PBEsol predicts that tetragonal Cd2SSe (No. 115) ((001) biaxial strain, ε = +1.5%) has a calculated bandgap of 0.6 eV.

PBEsol predicts that tetragonal SrBaF4 (No. 129) has a formation energy per atom of -4.0 eV atom⁻¹.

r2SCAN predicts that CoNiSi2 (Pmm2) has a mean density of states in a window of roughly ±0.2 eV centred on EF of 0.244 states/eV per atom, a Fermi-surface average of vF of 5.180 10⁵ m/s, a spin polarization ratio near the Fermi energy of -30.20 % and a highest spin moment of any atom of 0.555 Bohr magnetons.

PBE gives ZnMn2O4 (Imma) (-0.5% biaxial strain in the (001) plane) a volume per atom of 11 Å³ per atom. Measurements on unstrained ZnMn2O4 (I41/amd) find a volume of 10.80 Å³/atom (diffraction).